Simulation summary

- tetragonal SrCd$_{2}$PAs (#99), cadmium-site gold, 1/12 substitution: PBEsol ΔE$_{sub}$ 0.52 eV
- tetragonal Fe$_{2}$Co$_{3}$Al(110) (#123), film 6.1 angstroms in thickness: PBE (remark: doubtful) electronic DOS in a window of about ±0.2 eV centered on the Fermi energy 0.742 states/eV per atom, spin polarization ratio near the Fermi energy -49.91 %
- monoclinic HfGeSi$_{4}$N$_{8}$ (#6): MACE-MPA-0+D3(BJ) (machine-learned potential) max. Γ phonon freq. (computed cell) 991.5 cm⁻¹
- beta-PbO: PBE+D3(BJ) atomic volume 19.4 Å3/atom; vs measured: volume = 19.30 Å³/atom (diffraction)
- hexagonal MgS (#186), neutral magnesium vacancy (site 2 of 4), 48-site supercell: PBE total spin magnetic moment of the cell 2 μB, highest spin moment of any atom 0.456 μB
- rhombohedral Sr$_{2}$N(11-20) (#166), film 9.5 angstroms in thickness: PET-OMat-S (machine-learned potential) specific surface energy 0.45 J m⁻²
- chalcopyrite CuGaSe$_{2}$: rSCAN (remark: doubtful: it includes the strain energy of another functional's geometry) formation enthalpy -0.57 eV atom⁻¹; vs measured: formation enthalpy = -316.6 kJ/mol
- B1 VC(001), film 8.3 angstroms in thickness: PBEsol electronic DOS in a window of about ±0.2 eV centered on the Fermi energy 0.602 states/eV per atom
- monoclinic Ti$_{2}$SiTe$_{6}$ (#12): revPBE electronic DOS in a window of about ±0.2 eV centered on the Fermi energy 0.461 states/eV per atom
- In6Se5S (Cm), sheet, 1 layer: PBE0@PBE (remark: doubtful) EA 3.85 eV
- monoclinic Y$_{2}$Ge$_{2}$O$_{7}$ (#12), yttrium-site titanium, 1/6 substitution: PBEsol total spin magnetic moment of the cell 1 μB, highest spin moment of any atom 0.834 μB
- SiC2 (P-3m1), (11-20) surface, 8.7 Å film: PBEsol specific surface energy 1.84 J m⁻²
- ScAlN2 (Cm): PET-OMAD-S (machine-learned potential) (remark: doubtful: it relaxed to a cell whose proportions differ from the given one's by over 8%) mixing enthalpy with respect to P63mc AlN and P63mc ScN 112.3 meV per atom
- monoclinic Cu$_{2}$InAlO$_{4}$(010) (#12), film 4.6 angstroms in thickness: PBE avg. NN distance r$_{NN}$ 1.872 Å, film thickness measured between the outermost atomic centers 3.316 Å, minimum nearest-neighbour distance 1.772 Å
- trigonal MgZnO$_{2}$ (#156), oxygen-site nitrogen (next to 1 Mg and 3 Zn), 5.56% N doping, +2.4% biaxial strain in the (0001) plane: HSE06@PBE calculated energy gap between occupied and unoccupied states 1.819 eV, total spin magnetic moment of the cell 1 μB, highest spin moment of any atom 0.238 μB
- Au3AsS3 (R3c): RPBE hole effective mass m$_{h}$* harmonically averaged over directions 0.917 mₑ
- monoclinic Zn$_{2}$Al$_{5}$ (#12), zinc-site gallium, 1/10 substitution: LDA (remark: doubtful: it includes the strain energy of another functional's geometry) ΔE$_{sub}$ 0.05 eV
- CoCuAl (F-43m), Pd substituting for Cu, 1 in 8: MACE-MPA-0 (machine-learned potential) ΔE$_{sub}$ -0.66 eV
- cubic InN(110), film 10.7 angstroms in thickness: HSE06 ionization potential (IP) 5.83 eV
- TaSiC2 (R3m), (11-20) surface, 4.8 Å film: PBEsol avg. NN distance r$_{NN}$ 1.890 Å, film thickness measured between the outermost atomic centers 3.372 Å, minimum nearest-neighbour distance 1.815 Å
- monoclinic SnSi$_{4}$Ge$_{5}$ (#8), neutral interstitial lithium, 30-site supercell: PBEsol calculated max. energy gap near E$_{F}$ 0.259 eV, calculated energy gap between occupied and unoccupied states 0.000 eV
- A-type Sc$_{2}$O$_{3}$(0001), film 5.6 angstroms in thickness: PBE ionization potential (IP) 7.05 eV
- monoclinic VSnSe$_{4}$ (#12), free-standing 2D crystal, 2 layers thick: LDA magnetic moment 0.02 μB/atom
- rhombohedral MgO$_{2}$(11-20) (#166), film 7.9 angstroms in thickness: PBE EA 2.22 eV
- AgAuCu2In8 (P422): r2SCAN+rVV10 (remark: doubtful: it includes the strain energy of another functional's geometry) mixing enthalpy with respect to I422 AgCuIn$_{4}$ and I422 AuCuIn$_{4}$ -1.223 meV per atom
- monoclinic Ti$_{2}$GeSi$_{3}$ (#13): PBEsol atomic volume 14.3 Å3/atom
- orthorhombic Ge$_{3}$Si$_{5}$ (#38): PBEsol a 3.913 Å, cell parameter along the b axis 7.813 Å, c-axis lattice parameter 11.04 Å
- IrPtSi2 (P21/m), (001) surface, 12.1 Å film: PBEsol work function Φ 4.71 eV
- tetragonal CuO(101) (#131), film 7.7 angstroms in thickness: PBE avg. NN distance r$_{NN}$ 1.880 Å, film thickness measured between the outermost atomic centers 6.196 Å, minimum nearest-neighbour distance 1.843 Å
- tetragonal ThRhSi$_{3}$ (#107), neutral silicon antisite on the rhodium site, 25-site supercell: r2SCAN+SOC electronic DOS in a window of about ±0.4 eV centered on the Fermi energy 0.424 states/eV per atom
- graphite (C) (#194), neutral single vacancy (site 1 of 2), 36-site supercell: rev-vdW-DF2 average displacement of first-nearest-neighbor atoms away from the defect site 0.042 Å, maximum atomic displacement in the host lattice 0.042 Å
- monoclinic Pd$_{2}$GeSi(010) (#11), film 5.2 angstroms in thickness: PET-OMat-S (machine-learned potential) specific surface energy 1.03 J m⁻²